DFT results

## HgHfF6 (Fm-3m)
LDA (VWN) results
calculated smallest direct gap: 4.190 eV

## ScAcTeO₆ (P312), +1% uniaxial strain along [0001]
LMBJ results
calculated smallest direct gap: 5.155 eV

## Ca₃Sb₂S₄Te₂ (R3̄m), -0.75% biaxial strain in the (0001) plane
SCAN+rVV10 results
calculated smallest direct gap: 1.236 eV

## Ag2Se (Cmcm)
HSE06 hybrid DFT results
calculated smallest direct gap: 1.453 eV
experimental value: Ag2Se (P212121): band gap 0.2 eV (polycrystal)

## In5AlP6 (Pmm2)
r2SCAN0 results
calculated smallest direct gap: 2.558 eV

## ordered Sc₀.₂₅Al₀.₇₅N (Amm2), -1% biaxial strain in the (010) plane
M06-HF results
calculated smallest direct gap: 9.789 eV

## TlKSeS (Ima2), +0.75% uniaxial strain along [010]
MS-PBEl results
calculated smallest direct gap: 1.696 eV

## ordered Ge₀.₃₇₅Si₀.₆₂₅ (R3m), -1.6% uniaxial strain along [0001]
HSE06 hybrid DFT results
calculated smallest direct gap: 1.350 eV
energy relative to the unstrained cell: 3.071 meV/atom
uniaxial stress, positive in tension: -2.924 GPa

## Zn₃MgS₂Te₂ (C2), -1.6% uniaxial strain along [100]
evGW0@r2SCAN results
calculated smallest direct gap: 3.046 eV

## Zn₂Ge₂P₂SbAs (P1), +2.4% biaxial strain in the (001) plane
r2SCAN meta-GGA results
calculated smallest direct gap: 0.573 eV

## Al₃GaAsSb₃ (Amm2)
r2SCAN meta-GGA results
calculated smallest direct gap: 0.176 eV

## AlIn₂P₂Sb (Cm), on the lattice of In2AlP2As
PBE0 results
calculated smallest direct gap: 1.854 eV